Calculated properties

orthorhombic chromium orthovanadate / GGA-PBE / volume: 12 A^3/atom [observed: volume 11.38 Å³/atom (diffraction)]
Rh3Si2Se2 (R-3m) / r2SCAN meta-GGA (remark: without LO-TO splitting) / highest phonon wavenumber at q = 0 (without LO–TO splitting): 326 1/cm
ZrSnS4, sheet / r2SCAN meta-GGA / electron affinity χ: 6.2 eV
baddeleyite-type titania / r2SCAN meta-GGA (remark: doubtful: it includes the strain energy of another functional's geometry) / formation energy: -3.3 eV atom⁻¹ [observed: TiO2 (phase not stated): formation enthalpy -939.7 kJ/mol (298.15 K)]
CoNi (P4/mmm), +1.5% biaxial strain in the (001) plane / EAM (force field) / volume: 12 A^3/atom
stannite Ag<sub>2</sub>ZnSnTe<sub>4</sub>, -3% uniaxial strain along [001] / GGA-PBE / computed band gap E<sub>g</sub>: 0.0 eV
Ti2NBr (P-6m2), +1% biaxial strain in the (0001) plane / GGA-PBE (remark: without LO-TO splitting) / highest phonon wavenumber at q = 0 (without LO–TO splitting): 378 1/cm
ordered Ge<sub>0.25</sub>Si<sub>0.75</sub> (P3m1, trigonal), +1.6% uniaxial strain along [0001] / r2SCAN meta-GGA / strain energy E<sub>s</sub>: 3.339 meV per atom / σ (uniaxial, tension positive): 3.227 GPa
LiF<sub>2</sub>H (R-3m, rhombohedral), -1% biaxial strain in the (0001) plane / SCAN / strain energy E<sub>s</sub>: 0.929 meV per atom / average in-plane stress (tensile positive): -1.021 GPa
Ti2SSe3 (P-3m1), P-3m1 order with 12% unlike pairs / PBE+D3(BJ) / density: 5.081 g cm⁻³ / average distance from each atom to its closest neighbor: 2.496 Å / cell parameter a: 3.449 Å / cell length c: 23.14 Å
ordered In<sub>0.5</sub>Ga<sub>0.5</sub>S<sub>0.5</sub>Se<sub>0.5</sub>, nanosheet, +2% uniaxial strain along a shortest lattice vector, other dimensions held / HSE03 (remark: doubtful) / IP: 6.4 eV
Si2SSe3 (C2), on the lattice of Ge2SSe3 / SCAN / computed band gap E<sub>g</sub>: 2.8 eV
Cs5Cl4I (P4/mmm) / PET-MAD-S 1.6 (machine-learned potential) / isotropic shear modulus μ (Hill approximation): 6.36 GPa / Hill-averaged Young's modulus: 16.07 GPa / second-order elastic constant C<sub>11</sub>: 20.72 GPa / second-order elastic constant C<sub>12</sub>: 6.48 GPa / second-order elastic constant C<sub>13</sub>: 5.02 GPa / second-order elastic constant C<sub>33</sub>: 27.68 GPa
ordered Ta<sub>0.5</sub>Nb<sub>0.5</sub>MoAs<sub>2</sub> (Pm, monoclinic) / GGA-PBEsol / computed band gap E<sub>g</sub>: 0.0 eV
HgZn2SSe2 (Imm2) / GGA-PBE / volume: 25 A^3/atom
zirconium monocarbide (ZrC) (P6<sub>3</sub>mc, hexagonal) / GGA-PBEsol / density: 5.396 g cm⁻³ / average distance from each atom to its closest neighbor: 2.170 Å / cell parameter a: 3.647 Å / cell length c: 44.12 Å / average of the 4 shortest interatomic distances from the Zr site: 2.183 Å [observed: ZrC (B1 (NaCl), Fm-3m): density 6.59 g/cm³]